Computed values

| formula | symmetry | system | theory | remark | result | expt. |
|---|---|---|---|---|---|---|
| monoclinic In₂Te₃ (indium(III) telluride) | Cm, no. 8 | - | optB86b-vdW | doubtful: the gap is so narrow that the bands may be crossed or inverted | calculated bandgap energy 0.12 eV | In2Te3 (sphalerite, high-temperature, F-43m): band gap 1.0 eV (298 K, approximate) |
| cubic NiTe₂ (nickel ditelluride) | Pa3̄, no. 205 | chromium incorporated on the nickel sublattice, 1 in 8 | DFT (r2SCAN) | doubtful: the moment doesn't fit the electron count, so bands are partly filled on this k-mesh | net spin magnetization integrated over the cell 4.448 Bohr magnetons; highest spin magnetic moment among all atomic sites 3.392 Bohr magnetons | - |
| In4AsP3 | P-43m | - | DFT (r2SCAN) | - | Hill-averaged shear modulus GH 32.92 GPa; isotropic Young's modulus in the Voigt–Reuss–Hill (VRH) scheme 84.60 GPa; mixing energy relative to InAs and InP in the F4̄3m structure 4.268 meV atom⁻¹; Vickers hardness predicted by an empirical model 4.970 GPa; longitudinal wave speed cL in a polycrystal 4.714 km/s | - |
| antifluorite potassium selenide(111) surface | Fm3̄m, no. 225 | 17.2 Å film | DFT-LDA | - | ionisation energy 3.61 eV | - |
| tetragonal MgHg₄S₅ | I4̄m2, no. 119 | - | MACE-MPA-0 (machine-learned potential) | - | Hill-averaged shear modulus GH 15.64 GPa; isotropic Young's modulus in the Voigt–Reuss–Hill (VRH) scheme 42.41 GPa; elastic modulus C11 76.73 GPa; elastic modulus C12 27.63 GPa; elastic modulus C13 43.58 GPa; elastic modulus C33 58.82 GPa | - |
| tetragonal InSi₂TaO₈ | I4̄m2, no. 119 | titanium incorporated on the indium sublattice, 1 in 4 | DFT (PBE) | - | ΔE_sub -2.87 eV | - |
| hexagonal NbMoB₄(112̄0) surface | P6/mmm, no. 191 | 7.7 Å film | DFT (PBE) | - | work function φ 5.09 eV | - |
| rhombohedral AlInN₂ | R3̄m, no. 166 | - | DFT-LDA | - | calculated direct gap Eg,dir 2.338 eV | Al0.5In0.5N (alloy, wurtzite, P63mc): optical gap 2.56 eV (film, sputtered on sapphire, degenerate n-type 10^20-10^21 cm-3, Burstein-Moss shifted) |
| orthorhombic In₂SeS | Pmn2₁, no. 31 | - | DFT (PBEsol) | doubtful | mean high-frequency relative permittivity 12.36; isotropically averaged refractive index n(λ → ∞) 3.515 | - |
| MgSnN2 | P3m1 | - | PET-OMAD-S (machine-learned potential) | - | Hill-averaged shear modulus GH 59.52 GPa; isotropic Young's modulus in the Voigt–Reuss–Hill (VRH) scheme 153.6 GPa; elastic modulus C11 221.8 GPa; elastic modulus C12 96.66 GPa; elastic modulus C13 65.64 GPa; elastic modulus C33 203.9 GPa | - |
| hexagonal cadmium sulphide | - | indium incorporated on the cadmium sublattice, 1 in 18 | DFT (PBE) | - | unit-cell parameter a 4.205 Å; c-axis lattice parameter 6.855 Å; mean distance between the dopant and its 4 nearest neighbours 2.551 Å; relative change in volume per atom 1.009 % | - |
| rhombohedral TiIn₃O₆ | R3, no. 146 | - | hybrid DFT (HSE06) | - | highest spin magnetic moment among all atomic sites 0.296 Bohr magnetons | - |
| orthorhombic CsSrBr₃ (cesium strontium bromide) | Pnma, no. 62 | (001) surface, 16.2 Å film | SevenNet-l3i5 (machine-learned potential) | - | E_surf 0.15 J/m^2 | - |
| trigonal PtSeTe | P3m1, no. 156 | phosphorus incorporated on the selenium sublattice, 11.1% P | PBE+D3(BJ) | - | unit-cell parameter a 3.911 Å; c-axis lattice parameter 4.874 Å; mean distance between the dopant and its 3 nearest neighbours 2.453 Å; relative change in volume per atom -1.147 % | - |
| Mg2Zn3S4Se | R3m | neutral Zn vacancy (site 3 of 3), 40-atom cell | DFT (PBEsol) | doubtful: the moment doesn't fit the electron count, so bands are partly filled on this k-mesh | net spin magnetization integrated over the cell 1.558 Bohr magnetons; highest spin magnetic moment among all atomic sites 0.194 Bohr magnetons | - |
| ZrSiTe | P4/nmm | - | DFT (PBEsol) | - | average volume per atom 20.6 A^3/atom | volume 21.58 Å³/atom (diffraction) |
| MgCd3Se2Te2 | P3m1 | - | SevenNet-0 (machine-learned potential) | - | formation energy per atom -0.69 eV per atom | - |
| orthorhombic ZrTe₅ (zirconium pentatelluride) | Cmcm, no. 63 | sheet, 1 layer | DFT (r2SCAN) | - | work function φ 4.40 eV | - |
| Fe5Ni2 | C2/m | (100) surface, 12.2 Å film | DFT (PBEsol) | - | magnetic moment 1.96 μ_B/atom | - |
| SnPtS₄ | - | sheet | DFT (PBEsol) | - | electron affinity χ 4.84 eV | - |
| IrCuAl2 | P4/mmm | - | DFT (PBEsol) | - | average volume per atom 13.1 A^3/atom | - |
| GeSb2Te4 | R3m | sheet, 1 layer | rev-vdW-DF2 | doubtful | ionisation energy 5.32 eV | - |
| monoclinic GaAlO3 | C2/m | - | DFT (PBEsol) | - | unit-cell parameter a 12.11 Å; unit-cell edge length b 3.000 Å; c-axis lattice parameter 5.718 Å | - |
| HfTiGe2Si2 | F222 | Sc substituting for Hf, 12.5% Sc | DFT (r2SCAN) | - | unit-cell parameter a 5.018 Å; unit-cell edge length b 8.632 Å; c-axis lattice parameter 8.825 Å; mean distance between the dopant and its 10 nearest neighbours 2.793 Å; relative change in volume per atom 0.153 % | - |